Simulation summary

## Ge₂SiC (Pmm2, orthorhombic), at 2.5 GPa
DFT-PBEsol results
V/N: 16 Å³ per atom

## HfZr6RuN8 (P2/m)
DFT-PBEsol results
theoretical bandgap: 0.0 eV

## ZrWO₄ (zirconium tungsten oxide) (Pc, monoclinic)
SevenNet-l3i5 (machine-learned potential) results
remark: without LO-TO splitting
highest phonon wavenumber at q = 0 (without LO–TO splitting): 713 cm-1

## Al₆PAs₅ (Cm, monoclinic)
GFN1-xTB (tight binding) results
remark: without LO-TO splitting
highest phonon wavenumber at q = 0 (without LO–TO splitting): 402 cm-1

## Sn₂BiTaO₆ (tin bismuth tantalum oxide) (Pmm2, orthorhombic)
hybrid DFT (HSE06) results
theoretical bandgap: 2.4 eV

## BiAsO4 (Cmmm)
DFT-PBE results
V/N: 13 Å³ per atom
observed: BiAsO4 (P21/c): volume = 13.35 Å³/atom (diffraction)

## Ta₂Mo₂O₁₁ (tantalum molybdenum oxide) (R3̄m, rhombohedral), at 2 GPa
r2SCAN+D3(BJ)-ATM results
V/N: 15 Å³ per atom

## VSnSe₄ (vanadium tin selenide), free-standing 2D crystal
DFT-PBE results
density of electronic states g(E) within roughly 0.2 eV on either side of the Fermi level: 0.467 states/eV per atom
maximum site-projected spin moment: 0.800 μ_B

## RuCoNiGe₆ (ruthenium cobalt nickel germanide) (C2/c, monoclinic)
MACE-MPA-0 (machine-learned potential) results
G_H: 32.35 GPa
aggregate Young's modulus Y (VRH): 89.31 GPa
Γ-point frequency of the computational cell's topmost phonon branch: 217.1 cm-1
E − E(Imm2 ordering): 1.041 meV per atom

## Mn2SeTe (P-6m2), -1.2% uniaxial strain along [0001]
AM05 results
remark: doubtful
density of electronic states g(E) within roughly 0.2 eV on either side of the Fermi level: 0.256 states/eV per atom

## WNbS₂Se₂ (Pm, monoclinic), -0.75% uniaxial strain along [010]
GFN1-xTB (tight binding) results
density of electronic states g(E) within roughly 0.4 eV on either side of the Fermi level: 0.527 states/eV per atom

## C15 ZrFe2 (Fd-3m)
DFT-PBE results
remark: doubtful: it includes the strain energy of another functional's geometry
E_f: -0.3 eV per atom
observed: formation enthalpy = -75 kJ/mol

## Hf3SSe5 (R3), +0.5% biaxial strain in the (0001) plane
r2SCAN+D3(BJ) results
cell parameter a: 6.479 Å
unit-cell edge length c: 18.45 Å
ρ: 7.147 g/cm3
mean nearest-neighbor separation: 2.607 Å
shortest S nearest-neighbour distance: 2.537 Å
largest S–ligand distance in the first coordination shell: 2.537 Å

## CoZrNb₂O₈ (cobalt zirconium niobium oxide) (P2, monoclinic)
PBE+U results
magnetic moment per atom: 0.2 μ_B/atom

## TiCrO₄ (titanium chromium oxide) (Pmn2₁, orthorhombic), +0.75% shear strain between [010] and [001]
DFT-PBEsol results
density of electronic states g(E) within roughly 0.4 eV on either side of the Fermi level: 0.195 states/eV per atom
near-E_F spin polarization: 99.77 %
maximum site-projected spin moment: 1.633 μ_B
strain energy E_s: 0.071 meV per atom
σ_shear: 0.288 GPa

## α-elemental gallium, +3.6% biaxial strain in the (100) plane, other dimensions held
DFT-PBE results
density of electronic states g(E) within roughly 0.2 eV on either side of the Fermi level: 0.248 states/eV per atom
strain energy E_s: 16.26 meV per atom
avg. in-plane stress (+ = tension): 3.177 GPa

## MgY₂O₄ (magnesium yttrium oxide) (I4/mmm, tetragonal), at 8 GPa
LAK results
theoretical bandgap: 3.7 eV

## Ge₅SSe₉ (P3m1, trigonal)
DFT (LDA) results
density of electronic states g(E) within roughly 0.4 eV on either side of the Fermi level: 0.305 states/eV per atom

## HfZr₂VN₄ (hafnium zirconium vanadium nitride) (Pmm2, orthorhombic)
DFT-PBE results
magnetic moment per atom: 0.2 μ_B/atom

## β-elemental tin (I4₁/amd, tetragonal), -0.8% uniaxial strain along [110]
DFT-PBEsol results
lowest zone-center optical phonon frequency (negative if imaginary): 49.13 cm-1

## NaNbO₂ (sodium niobium oxide) (P3m1, trigonal)
MACE-MPA-0 (machine-learned potential) results
remark: doubtful: it relaxed to a cell whose proportions differ from the given one's by over 8%
B_0: 119 GPa

## SbNb₂BiO₁₀ (Pm, monoclinic)
DFT-PBEsol results
remark: doubtful
density of electronic states g(E) within roughly 0.4 eV on either side of the Fermi level: 0.210 states/eV per atom

## In₃Ga₂AlN₆ (indium gallium aluminum nitride) (P3m1, trigonal)
DFT-PBE results
effective mass of electrons: 0.06 m_e

## Au3In5Sn3Sb (Amm2)
PET-OMat-S (machine-learned potential) results
E_f: -0.1 eV per atom